Task: estimate the PBEsol result for ordered Cs₀.₅Rb₀.₅NaTiO₃ (#38) (+2.4% strain applied along the [100] axis).
Answer: computed bandgap 3.6 eV

Task: estimate the HSE06 result for EuLa₂O₄I (#123) (remark: without LO-TO splitting).
Answer: ω_max(Γ) 539 cm-1

Task: estimate the rev-vdW-DF2 result for Nb₂PtS₄Se₂ (#156).
Answer: D(E) averaged from about 0.2 eV below to about 0.2 eV above EF 0.509 states/eV per atom

Q: What does r²SCAN+rVV10 give for NiAs-type titanium arsenide (P = 4 GPa)?
A: The D(E) averaged from about 0.2 eV below to about 0.2 eV above EF is 0.728 states/eV per atom and the average vF is 3.285 10⁵ m/s.

Task: estimate the r2SCAN result for CsYSTe (#160).
Answer: enthalpy of formation -1.9 eV per atom

Task: estimate the BEEF-vdW result for BaPtAl2 (R3m).
Answer: D(E) averaged from about 0.2 eV below to about 0.2 eV above EF 0.713 states/eV per atom and average vF 3.513 10⁵ m/s

Q: What does HSE12+SOC give for YC2 (C2/m)?
A: The D(E) averaged from about 0.2 eV below to about 0.2 eV above EF is 0.062 states/eV per atom.

Task: estimate the AM05 result for MgRh₂Ga (#225).
Answer: computed bandgap 0.0 eV

Task: estimate the r2SCAN result for La2YMg (Pmmm).
Answer: atomic volume 33 Å3/atom

Task: estimate the LDA result for SnZnTe2 (P3m1).
Answer: enthalpy of formation -0.2 eV per atom

Q: What does MACE-MPA-0 (machine-learned potential) give for BaAs2P (C2/m)?
A: The enthalpy of formation is -0.6 eV per atom.

Q: What does PET-OMat-S (machine-learned potential) give for Mg₂LaYNi₄Ga₄ (#12)?
A: The Hill shear modulus is 35.22 GPa, the Hill-averaged Young's modulus is 92.79 GPa, the highest zone-center phonon frequency of the computed cell is 288.6 cm-1, the energy of mixing ΔE_mix (reference states: MgLaNi₂Ga₂ and MgYNi₂Ga₂, both in space group P3̄m1) is 6.025 meV per atom, the polycrystalline Poisson's ratio ν (Hill average) is 0.317 and the polycrystalline longitudinal elastic wave velocity vl is 4.594 km/s.

Task: estimate the GAM result for ordered In₀.₂₅Ga₀.₇₅P₀.₂₅Sb₀.₇₅ (#156) (uniaxial strain ∥ [0001]: +2%, transverse dimensions constant).
Answer: frequency of the lowest Γ-point optical mode (negative values denote imaginary frequencies) 35.49 cm-1

Q: What does MACE-MPA-0 (machine-learned potential) give for FeRuRhGe (#216) (remark: without LO-TO splitting)?
A: The ω_max(Γ) is 199 cm-1.

Q: What does PBEsol give for LiYTe₂ (#166)?
A: The c13 is 20.65 GPa, the c33 is 56.87 GPa, the c44 is 19.05 GPa, the polycrystalline Poisson's ratio ν (Hill average) is 0.248, the polycrystalline longitudinal elastic wave velocity vl is 3.514 km/s and the transverse wave speed cT in a polycrystalline solid is 2.036 km/s.

Task: estimate the GFN1-xTB (tight binding) result for Si₃C (#31) (ε_biax = -1% in the (100) plane).
Answer: atomic volume 16 Å3/atom

Task: estimate the r2SCAN result for Lu₂C₃N₆ (#167).
Answer: atomic volume 15 Å3/atom
Measurements on it find a volume of 15.13 Å³/atom (293 K, diffraction).

Q: What does r2SCAN give for MoZn8 (I4/mmm) (on the lattice of MoPd8) (remark: without LO-TO splitting)?
A: The ω_max(Γ) is 176 cm-1.

Task: estimate the PBEsol result for Na₂CdThTe₄ (#10).
Answer: Hill shear modulus 12.46 GPa, Hill-averaged Young's modulus 32.85 GPa, polycrystalline Poisson's ratio ν (Hill average) 0.318, polycrystalline longitudinal elastic wave velocity vl 2.793 km/s and transverse wave speed cT in a polycrystalline solid 1.443 km/s

Q: What does RPA@r²SCAN give for AuSn (#139)?
A: The enthalpy of formation is 0.0 eV per atom.
Experiment gives AuSn (P63/mmc) a formation enthalpy of -30.5 kJ/mol (at 273 K, by metal solution calorimetry).

Task: estimate the SevenNet-l3i5 (machine-learned potential) result for RbCdInI₆ (#149).
Answer: Hill shear modulus 3.13 GPa, Hill-averaged Young's modulus 8.29 GPa, c11 18.35 GPa, c12 9.47 GPa, c13 5.49 GPa and c33 6.47 GPa

Task: estimate the r²SCAN+SOC result for cubic antiperovskite Mg₃NP.
Answer: atomic volume 14 Å3/atom

Task: estimate the PET-OMAD-S (machine-learned potential) result for Sn₂SiGe₃ (#8).
Answer: Hill shear modulus 28.74 GPa, Hill-averaged Young's modulus 73.70 GPa, polycrystalline Poisson's ratio ν (Hill average) 0.282, Vickers hardness (empirical model) 4.340 GPa, polycrystalline longitudinal elastic wave velocity vl 4.281 km/s and transverse wave speed cT in a polycrystalline solid 2.358 km/s

Q: What does r2SCAN give for FeB (Cmcm) (+1.2% biaxial strain in the (001) plane)?
A: The net magnetization is 1.0 μ_B/atom.
As measured, unstrained FeB (Pnma) has a saturation moment per atom of 0.56 μB (extrapolated to 0 K).